When AlAg (space group P4/mmm) is calculated with MACE-MPA-0 (machine-learned potential), the Debye temperature (elastic) is 190.0 K.
We ran r2SCAN meta-GGA on Hg replacing In (Hg_In) (next to 1 As and 3 P) in InGaPAs (space group Cm, no. 8) (1 in every 9 substituted) and found that its calculated largest energy gap near the Fermi level is 0.653 eV and its calculated energy gap between occupied and unoccupied states is 0.000 eV.
When the neutral W vacancy (V_W) (site 2 of 2) in a sheet of NbW2S3Se3 (calculated in a cell of 27 atoms) is calculated with optB88-vdW, the E_vac − EF is 5.8 eV.
When the neutral S vacancy (V_S) (next to 2 Ge and 1 Sn) in SnGeSSe (space group Pm, no. 6) (calculated in a cell of 32 atoms) is calculated with r²SCAN+rVV10, the mean radial shift ⟨Δr⟩ of the defect's first neighbours (negative if inward) is -0.050 Å and the maximum atomic displacement in the host lattice is 0.748 Å.
We ran r2SCAN meta-GGA on a (0 1 0)-oriented surface of Sc4AlInN6 (space group C2/m, no. 12) (film thickness 14.0 Å) and found that its average nearest-neighbor distance ⟨dNN⟩ is 2.114 Å, its height difference between the highest and lowest nuclei in the film is 12.41 Å and its minimum atomic pair distance r_min is 1.951 Å.
When cubic SrTiO3 (space group Pm-3m) is calculated with GGA-PBE, the calculated largest energy gap near the Fermi level is 1.850 eV and the calculated energy gap between occupied and unoccupied states is 1.850 eV. As measured, it has a band gap of 3.2 eV (cubic perovskite).
We ran GGA-PBEsol on a (001) thin film of TiSi2 (approx. thickness 11 Å, Hf instead of the outermost Ti) and found that its E_vac − EF is 3.6 eV.
When a (11-20)-oriented surface of Si2CGe (space group P3m1, no. 156) (film thickness 6.9 Å) is calculated with GGA-PBE, the surface energy γ is 0.3 J m-2.
We ran GGA-PBEsol on a (11-20)-oriented surface of InGaZnO4 (space group R3m, no. 160) (film thickness 5.0 Å) and found that its ionization potential (IP) is 5.9 eV.
We ran GGA-PBEsol on F replacing O (F_O) (site 1 of 3) in Te2GeO6 (space group P21/c, no. 14) (F doping level: 8.33%) (remark: doubtful) and found that its unit-cell parameter c is 8.829 Å and its relative variation of the volume per atom is 5.060 %.
When a (1 0 0)-oriented surface of Ga4AlAs5 (space group Imm2, no. 44) (film thickness 6.0 Å) is calculated with GGA-PBEsol, the conduction band minimum below the vacuum level is 4.9 eV.
When a (1 0 0)-oriented surface of tetragonal HfO2 (film thickness 14.1 Å) is calculated with HSE06@PBE, the calculated minimum vertical band gap is 5.431 eV. In the lab, bulk HfO2 (monoclinic, P21/c) shows a smallest direct gap of 5.61 eV (powder, 300 K, diffuse reflectance).